DFT results

DFT-r2SCAN run on Cd2SnO4 (No. 55), Ag substituting for Cd, 1 out of 8 finished: lattice constant a = 5.594 Å, lattice constant b = 9.969 Å, lattice constant c = 3.188 Å, mean distance from the doped site to its 6 nearest neighbours = 2.380 Å, change in volume per atom = 0.104 %
DFT-r2SCAN run on Nb2SC MAX phase finished: lattice constant a = 3.323 Å, lattice constant c = 11.54 Å, density = 6.918 g/cm³, mean distance to the nearest neighbour = 2.311 Å, shortest distance between two atoms = 2.205 Å; vs experiment: a = 3.297, c = 11.547 Å (300 K, powder XRD)